Calculated properties

DFT (PBEsol) gives AlBAs2 (R3m) (under biaxial strain of -0.75% in the (0001) plane) a volume of 17.9 Å³/atom. DFT (PBEsol) gives hexagonal close-packed rhenium (P = 2.5 GPa) a volume of 14.5 Å³/atom. Measurements on Re (P63/mmc) at ambient pressure find a volume of 14.71 Å³/atom (diffraction). DFT (PBEsol) gives CaCu2Si2 (I4/mmm) a volume of 15.7 Å³/atom. When it is measured, the volume is 16.32 Å³/atom (diffraction). DFT (LDA) gives PbHg2 (P6/mmm) a volume of 24.2 Å³/atom. DFT (PBE) predicts that scheelite-type NaO4Re has a volume of 15.0 Å³/atom. LAK predicts that rock-salt zinc(II) selenide has a volume of 19.8 Å³/atom. Measurements on ZnSe (F-43m) find a volume of 22.76 Å³/atom (diffraction). DFT (LDA) gives ScAg2Ga (Fm-3m) a volume of 16.5 Å³/atom. PW91 predicts that ordered Mg0.5Zn0.5S0.5Se0.5 (Pmm2) (under biaxial strain of +1.6% in the (010) plane) has a volume of 24.4 Å³/atom. RPBE predicts that α-titanium (P63/mmc) (P = 3 GPa) has a volume of 17.4 Å³/atom. As measured, Ti (P63/mmc) at ambient pressure has a volume of 17.66 Å³/atom (diffraction). MS2 gives GaBAs2 (P-4m2) (under biaxial strain of -2.4% in the (001) plane) a volume of 17.4 Å³/atom. DFT (PBE) predicts that TiSiO4 (titanium orthosilicate) (I-4m2) (remark: doubtful: the cell's symmetry or starting geometry may have kept it from a lower structure) has a volume of 21.0 Å³/atom. EAM (force field) gives PtCu3 (Pm-3m) a volume of 11.8 Å³/atom.